Crystal & Symmetry & System & Functional & Remark & Result & experiment \\
\hline
trigonal PbGeTeO$_{6}$ & #149 & - & HSE06 & - & calculated min. direct gap 3.83 eV & - \\
Cu2InGaTe2Se2 & C2 & - & r²SCAN+rVV10 & - & calculated energy gap 0.35 eV & - \\
tetragonal HfNi$_{2}$Al$_{5}$ & #139 & (114) surface & BEEF-vdW, on RPBE's structures & - & E$_{ads}$(Cl) from BEEF-vdW -1.72 eV & - \\
trigonal W$_{2}$In & #164 & (01$\bar{1}$1) surface & r2SCAN & on (01−11), next to W & N$_{2}$ dissociation barrier starting from the gas-phase molecule at the r2SCAN level 0.22 eV; DFT-r2SCAN energy of side-by-side N$_{2}$ dissociation products -2.52 eV & - \\
cubic Bi$_{2}$Ti$_{2}$O$_{7}$ & #227 & (110) surface & r2SCAN & perhaps lowered by a distortion & surface energy σ 0.76 J m⁻² & - \\
cubic Yb$_{2}$Ti$_{2}$O$_{7}$ & #227 & - & r2SCAN & - & bulk modulus B$_{0}$ 203 GPa & bulk modulus = 219 GPa (high-pressure X-ray diffraction) \\
AgCr3O8 & C2/m & - & r2SCAN & - & ρ 4.08 g cm⁻³; energy relative to competing phases -13 meV per atom; energy of cohesion 4.76 eV atom⁻¹ & - \\
spinel Y$_{2}$CdSe$_{4}$ & - & (111) surface & r2SCAN & - & surface energy σ 0.64 J m⁻² & - \\